Simulation summary

Formula; Symmetry; Case; Functional; Cell volume per atom [Å³/atom]; experiment
Zn2CaP2; P-3m1, trigonal; at 10 gigapascals; DFT (PBEsol); 16.7; Zn2CaP2 (P-3m1) at ambient pressure: volume 19.31 Å³/atom (diffraction)
AlPN2; P-4m2; -; DFT (PBE); 11.1; -